According to GGA-PBEsol, orthorhombic Pb₂Au₂Cu₂Zr₃ in Amm2 has a volumetric mass density of 11.72 g/cc, an average nearest-neighbour interatomic distance of 2.636 Å, a length of lattice vector a of 4.165 Å, a b-axis lattice constant of 12.04 Å, a c-axis length of 6.827 Å and a mean interatomic distance between copper and its 6 nearest neighbouring atoms of 2.608 Å. According to GGA-PBE, orthorhombic ordered In₀.₅Ga₀.₂₅Al₀.₂₅As₀.₅P₀.₅ in Pmm2 has a volumetric mass density of 4.482 g/cc, an average nearest-neighbour interatomic distance of 2.479 Å, a length of lattice vector a of 4.111 Å, a b-axis lattice constant of 8.277 Å, a c-axis length of 5.859 Å and a mean interatomic distance between arsenic and its 4 nearest neighbouring atoms of 2.562 Å. At the r²SCAN level, Sn3GeSi8 in C2 shows a volumetric mass density of 3.827 g/cc, an average nearest-neighbour interatomic distance of 2.443 Å, a length of lattice vector a of 5.731 Å, a b-axis lattice constant of 17.26 Å, a c-axis length of 5.731 Å and a conventional-cell β of 90.03 °. At the PBE+D3(BJ) level, Au2Hg6S3O in Pmm2 shows a volumetric mass density of 10.43 g/cc, an average nearest-neighbour interatomic distance of 2.398 Å, a length of lattice vector a of 6.732 Å, a b-axis lattice constant of 7.844 Å, a c-axis length of 5.153 Å and a mean interatomic distance between oxygen and its 2 nearest neighbouring atoms of 2.133 Å. At the GGA-PBE level, monoclinic Ga₆P₃Sb₂As in C2 shows a volumetric mass density of 4.757 g/cc, an average nearest-neighbour interatomic distance of 2.464 Å, a length of lattice vector a of 12.95 Å, a b-axis lattice constant of 5.765 Å, a c-axis length of 8.191 Å and a conventional-cell β of 108.6 °. At the GGA-PBE level, D03-ordered CoFe₃ shows a volumetric mass density of 8.165 g/cc, an average nearest-neighbour interatomic distance of 2.464 Å, a length of lattice vector a of 5.690 Å, a mean interatomic distance between iron and its 8 nearest neighbouring atoms of 2.464 Å and a mean interatomic distance between cobalt and its 8 nearest neighbouring atoms of 2.464 Å. According to GGA-PBE, calcite-type VBO₃ in R-3c has a volumetric mass density of 3.996 g/cc, an average nearest-neighbour interatomic distance of 1.519 Å, a length of lattice vector a of 4.643 Å, a c-axis length of 14.66 Å and a mean interatomic distance between vanadium and its 6 nearest neighbouring atoms of 2.039 Å. Experimentally, VBO3 (R-3c) has a = 4.573, c = 14.32 Å (diffraction). According to DFT-LDA, MgCd3Pb2O8 in R-3m has a volumetric mass density of 7.903 g/cc, an average nearest-neighbour interatomic distance of 2.115 Å, a length of lattice vector a of 6.395 Å, a c-axis length of 16.09 Å, a mean interatomic distance between cadmium and its 6 nearest neighbouring atoms of 2.258 Å and a mean interatomic distance between magnesium and its 6 nearest neighbouring atoms of 2.118 Å. At the GGA-PBEsol level, triclinic TiK₄O₄ in P-1 shows a volumetric mass density of 2.647 g/cc, an average nearest-neighbour interatomic distance of 2.187 Å, a length of lattice vector a of 6.350 Å, a b-axis lattice constant of 6.398 Å, a c-axis length of 9.472 Å and a mean interatomic distance between titanium and its 4 nearest neighbouring atoms of 1.834 Å. According to GGA-PBEsol, CsRbTeSe4 in Cm has a volumetric mass density of 4.766 g/cc, an average nearest-neighbour interatomic distance of 2.782 Å, a length of lattice vector a of 11.17 Å, a b-axis lattice constant of 8.752 Å, a c-axis length of 5.306 Å and a conventional-cell β of 117.2 °. At the GGA-PBEsol level, tetragonal Fe₄CrB₂Si in I4/mcm shows a volumetric mass density of 7.066 g/cc, an average nearest-neighbour interatomic distance of 2.093 Å, a length of lattice vector a of 5.516 Å, a c-axis length of 10.04 Å and a mean interatomic distance between chromium and its 4 nearest neighbouring atoms of 2.196 Å. At the GGA-PBEsol level, monoclinic Nb₂ZrHf₃C₃N₃ in Pm shows a volumetric mass density of 10.71 g/cc, an average nearest-neighbour interatomic distance of 2.224 Å, a length of lattice vector a of 5.551 Å, a b-axis lattice constant of 3.196 Å, a c-axis length of 7.780 Å and a conventional-cell β of 90.02 °. According to GGA-PBE, monoclinic AlScIn₄N₆ in Cm has a volumetric mass density of 5.762 g/cc, an average nearest-neighbour interatomic distance of 2.075 Å, a length of lattice vector a of 18.14 Å, a b-axis lattice constant of 3.485 Å, a c-axis length of 5.611 Å and a conventional-cell β of 90.43 °. According to GGA-PBE, Co2NiRuSi8 in P4/mmm has a volumetric mass density of 5.140 g/cc, an average nearest-neighbour interatomic distance of 2.339 Å, a length of lattice vector a of 5.420 Å, a c-axis length of 5.524 Å, a mean interatomic distance between nickel and its 8 nearest neighbouring atoms of 2.369 Å and a mean interatomic distance between cobalt and its 8 nearest neighbouring atoms of 2.328 Å. At the GGA-PBE level, Fe2CuPdN in P4/mmm shows a volumetric mass density of 8.438 g/cc, an average nearest-neighbour interatomic distance of 2.086 Å, a mean interatomic distance between copper and its 2 nearest neighbouring atoms of 1.987 Å and a mean interatomic distance between iron and its 2 nearest neighbouring atoms of 1.913 Å. At the PBE+D3(BJ) level, monoclinic SeS₅ in C2 shows a volumetric mass density of 2.774 g/cc, an average nearest-neighbour interatomic distance of 2.105 Å, a length of lattice vector a of 11.79 Å, a b-axis lattice constant of 4.177 Å, a c-axis length of 7.577 Å and a conventional-cell β of 129.9 °. At the GGA-PBEsol level, orthorhombic Zn₃AlPd₂Pt₂ in Fmm2 shows a volumetric mass density of 12.32 g/cc, an average nearest-neighbour interatomic distance of 2.635 Å, a length of lattice vector a of 5.664 Å, a b-axis lattice constant of 6.928 Å, a c-axis length of 11.35 Å and a mean interatomic distance between zinc and its 12 nearest neighbouring atoms of 2.711 Å. At the GGA-PBE level, orthorhombic TiC₂O₆ in C222 shows a volumetric mass density of 2.665 g/cc, an average nearest-neighbour interatomic distance of 1.429 Å, a length of lattice vector a of 4.290 Å, a b-axis lattice constant of 9.037 Å, a c-axis length of 5.398 Å and a mean interatomic distance between titanium and its 4 nearest neighbouring atoms of 1.809 Å. At the PBE+D3(BJ) level, HfSiTe4 in Cmc21 shows a volumetric mass density of 7.277 g/cc, an average nearest-neighbour interatomic distance of 2.694 Å, a length of lattice vector a of 3.929 Å, a b-axis lattice constant of 15.46 Å, a c-axis length of 10.77 Å and a mean interatomic distance between silicon and its 4 nearest neighbouring atoms of 2.651 Å. At the rev-vdW-DF2 level, AlB5N6 in P-62m shows a volumetric mass density of 2.400 g/cc, an average nearest-neighbour interatomic distance of 1.490 Å, a length of lattice vector a of 4.536 Å, a c-axis length of 6.410 Å, a mean interatomic distance between boron and its 3 nearest neighbouring atoms of 1.473 Å and a mean interatomic distance between aluminum and its 3 nearest neighbouring atoms of 1.732 Å. According to GGA-PBE, monoclinic ordered Hf₀.₅Zr₀.₅AlN₂ in P2/m has a volumetric mass density of 7.497 g/cc, an average nearest-neighbour interatomic distance of 2.134 Å, a mean interatomic distance between zirconium and its 6 nearest neighbouring atoms of 2.317 Å and a mean interatomic distance between hafnium and its 6 nearest neighbouring atoms of 2.286 Å. According to PBE+D3(BJ), monoclinic As₂SSeCl₂ in P2₁/m has a volumetric mass density of 4.008 g/cc, an average nearest-neighbour interatomic distance of 2.481 Å, a length of lattice vector a of 7.738 Å, a b-axis lattice constant of 3.658 Å, a c-axis length of 9.714 Å and a conventional-cell β of 90.90 °. At the GGA-PBEsol level, LiFe6SiGe3 in R3m shows a volumetric mass density of 7.310 g/cc, an average nearest-neighbour interatomic distance of 2.408 Å, a length of lattice vector a of 4.928 Å, a c-axis length of 19.05 Å, a mean interatomic distance between germanium and its 6 nearest neighbouring atoms of 2.456 Å and a mean interatomic distance between silicon and its 6 nearest neighbouring atoms of 2.429 Å. At the GGA-PBEsol level, hexagonal Al₉NiFeBa in P-6m2 shows a volumetric mass density of 3.865 g/cc, an average nearest-neighbour interatomic distance of 2.512 Å, a length of lattice vector a of 7.894 Å, a c-axis length of 3.939 Å, a mean interatomic distance between iron and its 9 nearest neighbouring atoms of 2.440 Å and a mean interatomic distance between nickel and its 9 nearest neighbouring atoms of 2.473 Å.